First-principles data

Calculations on CoPtO$_{2}$ delafossite with DFT-PBEsol yield an electronic density of states near the Fermi level (within about 0.2 eV) of 0.190 states/eV per atom, a mean carrier speed at the Fermi energy of 5.871 10⁵ m/s, an orientationally averaged unscreened plasma frequency of 4.532 eV, a bare in-plane plasma frequency ω$_{p}$,ab of 5.548 eV, a Drude ħω_p (c-axis component) of 0.214 eV and an orientationally averaged ρλ figure of merit of 19.80 10⁻¹⁶ Ω m².
Calculations on orthorhombic Ta$_{2}$NbSi$_{6}$ (tantalum niobium silicide) [#21] (+0.8% equibiaxial strain in (001)) with DFT-PBEsol yield an electronic density of states near the Fermi level (within about 0.2 eV) of 0.360 states/eV per atom.
Calculations on tetragonal CaSn$_{2}$ZnSe$_{4}$ (calcium tin zinc selenide) [#99] (pressure: 2 GPa) with rVV10 yield an electronic density of states near the Fermi level (within about 0.2 eV) of 0.249 states/eV per atom.
Calculations on trigonal Hf$_{2}$S$_{2}$SeTe [#156] with DFT (LDA) yield an electronic density of states near the Fermi level (within about 0.2 eV) of 0.226 states/eV per atom.
With PW91, we obtain for cubic LaNi$_{2}$ intermetallic [#227] (lattice fixed to that of ZrNi$_{2}$) an electronic density of states near the Fermi level (within about 0.2 eV) of 0.622 states/eV per atom and a largest on-site spin moment of 0.000 Bohr magnetons.
Calculations on orthorhombic CuPbOS [#47] with DFT-PBE (remark: doubtful) yield an electronic density of states near the Fermi level (within about 0.2 eV) of 0.395 states/eV per atom.
With DFT-PBE, we obtain for tetragonal RuNiAl$_{2}$ intermetallic [#123] an electronic density of states near the Fermi level (within about 0.2 eV) of 0.356 states/eV per atom and a mean carrier speed at the Fermi energy of 5.248 10⁵ m/s.
Calculations on orthorhombic Ti$_{2}$TaPd$_{3}$Ge$_{3}$ (titanium tantalum palladium germanide) [#38] (-1.5% equibiaxial strain in (100)) with DFT-PBE yield an electronic density of states near the Fermi level (within about 0.2 eV) of 0.513 states/eV per atom, an E(ε) − E(0) of 5.387 meV atom⁻¹ and a mean in-plane stress σ$_{∥}$ (positive = tensile) of -3.688 GPa.
With DFT-PBE, we obtain for tetragonal CoWGe$_{2}$Si$_{2}$ [#123] an electronic density of states near the Fermi level (within about 0.2 eV) of 0.298 states/eV per atom.
Calculations on hexagonal MoP (molybdenum monophosphide) [#194] with DFT-PBE yield an electronic density of states near the Fermi level (within about 0.2 eV) of 0.432 states/eV per atom.
With SCAN, we obtain for tetragonal Si$_{5}$C$_{4}$Ge [#119] an electronic density of states near the Fermi level (within about 0.2 eV) of 0.142 states/eV per atom.
Calculations on rhombohedral CdAl$_{4}$ intermetallic [#166] with DFT-PBEsol yield an electronic density of states near the Fermi level (within about 0.2 eV) of 0.429 states/eV per atom.
With DFT-r2SCAN, we obtain for CsCl-type HgLa [#221] an electronic density of states near the Fermi level (within about 0.2 eV) of 1.351 states/eV per atom, a mean carrier speed at the Fermi energy of 3.241 10⁵ m/s, a polycrystalline shear modulus in the Voigt-Reuss-Hill approximation of 15.44 GPa, a Young's modulus (Voigt–Reuss–Hill average) of 42.36 GPa, a C$_{11}$ of 65.40 GPa and a C$_{12}$ of 49.90 GPa.
With DFT-PBEsol, we obtain for cubic Zr$_{6}$NiZn intermetallic [#200] (-1.6% [111] uniaxial strain) an electronic density of states near the Fermi level (within about 0.2 eV) of 1.256 states/eV per atom, an E(ε) − E(0) of -0.034 meV atom⁻¹ and a σ (uniaxial, tension positive) of -0.014 GPa.
In experiments on Pt3Fe (Pm-3m), the ordered moment is 3.3 μB (Cu3Au type, for Fe, 0 K, saturation moment). With LDA (VWN), we obtain for L12 Pt3Fe [Pm-3m] (remark: not the ground state) an electronic density of states near the Fermi level (within about 0.2 eV) of 1.226 states/eV per atom, a mean carrier speed at the Fermi energy of 2.932 10⁵ m/s, a degree of spin polarisation around E$_{F}$ of -38.41 % and a largest on-site spin moment of 3.191 Bohr magnetons.
When Ni (Fm-3m) is measured, the ordered moment is 0.62 μB (for Ni, neutron scattering). Calculations on bcc nickel with DFT (LDA) yield an electronic density of states near the Fermi level (within about 0.2 eV) of 1.888 states/eV per atom, a mean carrier speed at the Fermi energy of 2.586 10⁵ m/s, a degree of spin polarisation around E$_{F}$ of -35.76 % and a largest on-site spin moment of 0.405 Bohr magnetons.